Simulation summary

KTaSe3 (Cmc21); DFT-HSE06; formation energy -1.1 eV per atom
K2Cu3P2 (R-3m); DFT-r2SCAN; formation energy -0.2 eV per atom
FeNbBr6 (C2/m); r2SCAN+U; V/N 32 Å³ per atom
Mg2NbN3 (C2/c); DFT-r2SCAN; shear modulus of elasticity 76 GPa; modulus of elasticity in tension 196 GPa
Mn2O3 (manganese(III) oxide) (C2/c); r2SCAN+U; maximum local magnetic moment 3.43 μ_B; saturation magnetization 1.76 T; E(lowest non-FM order) − E(FM) 9 meV per magnetic atom [experiment: Mn2O3 (Pbca): ordered moment 4.2 μB (for Mn, 2 K, neutron powder diffraction)]
WIr (Cmcm); DFT-PBE; total magnetic moment per atom 0.0 μB/atom
CaNiIn2 (Cmcm); DFT-r2SCAN; shear modulus of elasticity 35 GPa; modulus of elasticity in tension 88 GPa
Ni2VReO6 (R3); DFT-HSE06; electronic band gap at the HSE06 level 1.09 eV
CuSnO3 (copper stannate) (Cc); DFT-r2SCAN; computed energy gap 0.9 eV
Cs2GeTe3O12 (R-3m); DFT-r2SCAN; total magnetic moment per atom 0.0 μB/atom
LuIrSn (F-43m); DFT-r2SCAN; V/N 23 Å³ per atom
GdCu3O6 (C2/m), compare: mixture; BEEF-vdW; E_f (BEEF-vdW) -1.153 eV per atom; standard deviation σ_BEEF of the formation energy E_f 0.192 eV per atom; spread of ΔE = E − E(competing-phase mixture) 53 meV per atom; fraction of ensemble samples in which its formation from the competing phases is energetically favourable 1 %
KPbIF2 (I4mm), compare: structure; DFT-PBE; PBE-optimized volume 26.03 Å³ per atom; formation energy (DFT-PBE) -2.036 eV per atom
MgNbF6 (Fm-3m); DFT-r2SCAN; crystallographic density Dx 3.09 g/cm3; formation energy ΔEcp relative to the most competing phases 17 meV per atom; energy of cohesion 5.15 eV per atom
CsLiSnAs2 (I-4m2); DFT-HSE06; computed smallest valence-to-conduction band separation at the same k-point 0.75 eV
EuAu2Ge2 (I4/mmm); DFT-r2SCAN; crystallographic density Dx 11.02 g/cm3; formation energy ΔEcp relative to the most competing phases -16 meV per atom; energy of cohesion 3.90 eV per atom; DOS(EF) 0.44 per eV per atom
HoIr (Pm-3m); DFT-PBE; bulk modulus B0 136 GPa
CsLiSi2 (I-42d); DFT-HSE06; computed energy gap 2.4 eV
NaRhF6 (I-4m2), transition: Néel; r2SCAN linear response, Monte Carlo; antiferromagnetic ordering temperature T_N from linear-response exchange parameters 28 K
CsIn4Br5 (I4/mmm); HSEsol; formation energy -0.9 eV per atom
Na2O (sodium oxide) (P4/nmm); DFT-HSE06; computed energy gap 3.2 eV
CaMgF4 (I4_1/a); DFT-r2SCAN; V/N 12 Å³ per atom
WCl4 (tungsten tetrachloride) (P-1); r2SCAN+U+rVV10; maximum local magnetic moment 1.20 μ_B; saturation magnetization 0.00 T; E(lowest non-FM order) − E(FM) -7 meV per magnetic atom
AlSbO3 (R-3); DFT-HSE06; computed smallest valence-to-conduction band separation at the same k-point 4.67 eV
Cu2ZnGa2S5 (C222); DFT-r2SCAN; formation energy -0.8 eV per atom
CoSb2-type rhodium diphosphide; DFT-r2SCAN; V/N 15 Å³ per atom
Na2CuBe3As3 (Imm2); DFT-HSE06; computed smallest valence-to-conduction band separation at the same k-point 1.16 eV
CuTiCl6 (P2); r2SCAN+U+rVV10; V/N 26 Å³ per atom
MgB2O4 (Pc); r2SCAN+U; crystallographic density Dx 3.13 g/cm3
NaLi(BF4)2 (I-4); DFT-r2SCAN; crystallographic density Dx 2.77 g/cm3; formation energy ΔEcp relative to the most competing phases 51 meV per atom; energy of cohesion 4.97 eV per atom
Zr3B4H3 (R-3m); DFT-PBE; V/N 9 Å³ per atom
LuFe2HfO6 (Pc); r2SCAN+U; V/N 11 Å³ per atom